Calculated properties

r²SCAN+rVV10 run on K3Au3Bi2 (I-43m) finished: magnetic moment = 0.00 μB/atom
r²SCANh run on LiLuMo2O8 (I-4) finished: magnetic moment = 0.00 μB/atom
a learned potential, on a structure that the potential relaxed and DFT didn't run on LiCoIn2 (Fm-3m) finished: volume by a learned potential, on a structure that it relaxed and DFT didn't = 15.83 Å³ per atom, formation energy by a learned potential, on a structure that it relaxed and DFT didn't = -0.147 eV per atom, energy above rivals by a learned potential, on a structure that it relaxed and DFT didn't = 46 meV per atom
r²SCAN+rVV10 run on CsMn2SbS (Cmcm) finished: magnetic moment = 0.00 μB/atom
DFT (r2SCAN) run on BaNiC2 (P4/mmm) finished: density = 4.31 g/cm³, cohesive energy = 5.60 eV/atom, states at Fermi level = 0.13 per eV per atom
hybrid DFT (HSE06) run on CaLuO2(NO2) (Cmm2) finished: magnetic moment = 0.00 μB/atom
r²SCAN+U run on rhombohedral HgMnO3 finished: formation energy = -1.16 eV/atom
DFT (r2SCAN) run on monoclinic europium orthoniobate finished: volume = 12.8 Å³/atom
DFT (PBE) run on Mn3P3N8 (R-3m) finished: magnetic moment = 0.43 μB/atom
hybrid DFT (HSE06) run on LaF3 (lanthanum(III) fluoride) (P63/mmc) finished: theoretical least direct gap = 9.48 eV, density = 5.90 g/cm³ [expt.: LaF3 (P-3c1): band gap = 10.0 eV (approximate value), density = 5.941 g/cm³ (single crystal)]
DFT (r2SCAN) run on RbLi2Br3 (Cmc21) finished: magnetic moment = 0.00 μB/atom
hybrid DFT (HSE06) run on HfI3 (P-62m) finished: formation energy = -1.03 eV/atom
DFT (r2SCAN) run on Li3SbO4 (lithium orthoantimonate) (P2/c) finished: shear modulus = 64 GPa, Young's modulus = 158 GPa
r²SCAN+rVV10 run on RbMo2Br7 (C2) finished: density = 4.84 g/cm³, energy above competing phases = 22 meV/atom, cohesive energy = 3.34 eV/atom
r²SCAN+U run on La4Co3O10 (Fmm2) finished: size of the spin polarisation at Fermi level = 100 %
DFT (r2SCAN) run on SrLaF4 (P4/mmm) finished: density = 5.08 g/cm³, energy above competing phases = 120 meV/atom, cohesive energy = 5.54 eV/atom, states at Fermi level = 0.10 per eV per atom
DFT (r2SCAN) run on U3ZrN4S2 (P-3m1) finished: volume = 16.5 Å³/atom
DFT (r2SCAN) run on Li2CaHfO4 (I-4m2) finished: density = 5.24 g/cm³, cohesive energy = 5.88 eV/atom
r²SCAN+D4 run on Si2I5 (P-1) finished: volume = 41.1 Å³/atom
DFT (r2SCAN) run on Sc2GaAl (Cmcm) finished: volume = 19.4 Å³/atom
r²SCAN+U+rVV10 run on Mn3ScO6 (P1) finished: largest atomic moment = 3.34 μB, magnetisation = 0.00 T, lead of parallel spins over the best other order = -16 meV per magnetic atom
r²SCAN+U run on Rb2NaCrF6 (Fm-3m) finished: largest atomic moment = 2.41 μB, magnetisation = 0.24 T, lead of parallel spins over the best other order = 0.0 meV per magnetic atom
PBE+U run on NiB2O4 (C2/c) finished: formation energy = -2.26 eV/atom
r²SCAN+rVV10 run on Mn2TaAs2F3 (Amm2) finished: spin polarisation of a current along its best direction = 0.0 %, largest altermagnetic splitting = 0.00 eV, mean altermagnetic splitting = 0.000 eV, lead of the best altermagnetic order over the best other = -0.8 meV per magnetic atom
DFT (r2SCAN) run on anti-CdCl2-type dicesium oxide finished: volume = 34.2 Å³/atom [expt.: volume = 33.10 Å³/atom (diffraction)]
DFT (r2SCAN) run on MgZrN2 (I41/amd) finished: volume = 11.4 Å³/atom
hybrid DFT (HSE06) run on Li2LuYTe4 (R-3m) finished: formation energy = -1.48 eV/atom
r²SCAN+U run on Ba2BeUO6 (Fm-3m) finished: magnetic moment = 0.00 μB/atom
DFT (PBE) run on Hf2NbV6 (P-3m1) finished: density = 8.75 g/cm³, energy above competing phases = 25 meV/atom, cohesive energy = 5.78 eV/atom, states at Fermi level = 2.26 per eV per atom
DFT (r2SCAN) run on KBaSb (P-62m) finished: formation energy = -0.97 eV/atom
r²SCAN+rVV10 run on Li2S3 (Cmcm) finished: density = 1.74 g/cm³, cohesive energy = 3.29 eV/atom
DFT (r2SCAN) run on Li4MnH6 (Im-3m) finished: spin polarisation of a current along its best direction = 0.0 %, largest altermagnetic splitting = 0.00 eV, mean altermagnetic splitting = 0.000 eV